Calculated properties

| formula | space group | method | remark | result | expt. |
|---|---|---|---|---|---|
| monoclinic GeV2S5 | P21/m | r2SCAN+rVV10 | the magnetic order is undecided | largest site-resolved magnetic moment 1.69 μ_B; magnetisation μ0M 0.00 T; magnetic energy difference ΔE = E_other − EFM (lowest-energy other order) 0.0 meV per magnetic atom | - |
| rhombohedral GaAlO3 | R-3 | hybrid DFT (HSE06) | - | computed energy gap 6.0 eV | GaAlO3 (alloy, R-3c): band gap 6.45 eV (film, XPS energy-loss onset) |
| LuNbGe | Pnma | DFT (r2SCAN) | the magnetic order is undecided | total magnetic moment per atom 0.2 μB per atom | - |
| In2WO7 | P-1 | r2SCAN+rVV10 | - | largest site-resolved magnetic moment 0.57 μ_B; magnetisation μ0M 0.00 T; magnetic energy difference ΔE = E_other − EFM (lowest-energy other order) -18 meV per magnetic atom | - |
| tetragonal Mg5SiSb2 | I-4m2 | diffusion Monte Carlo on cohesion (with LDA's fixed nodes, against r2SCAN) | - | DMC correction to the cohesive energy -0.09 eV atom⁻¹ | - |
| monoclinic PdInF5 | C2/c | DFT (r2SCAN) | - | cell volume per atom 15 Å³/atom | - |
| ZrWS5 | P21/m | r2SCAN+rVV10 | - | formation energy per atom -1.1 eV atom⁻¹ | - |
| tetragonal Ti7MnAl24 | P4/mmm | DFT (r2SCAN) | - | bulk elastic modulus 112 GPa | - |
| triclinic SbI2F | P-1 | r2SCAN+rVV10 | - | total magnetic moment per atom 0.0 μB per atom | - |
| RbSrLuTeO6 | F-43m | DFT (r2SCAN) | - | computed energy gap 3.7 eV | - |
| tetragonal KNaNdTaO5 | P4/nmm | r2SCANh | - | cell volume per atom 15 Å³/atom | - |
| BiInNbTe5 | P3 | r2SCAN+rVV10 | - | ρ_calc 6.74 g cm⁻³; energy relative to competing phases 54 meV per atom; cohesive energy (E_coh) 3.43 eV atom⁻¹; density of states at the Fermi level 0.29 per eV per atom | - |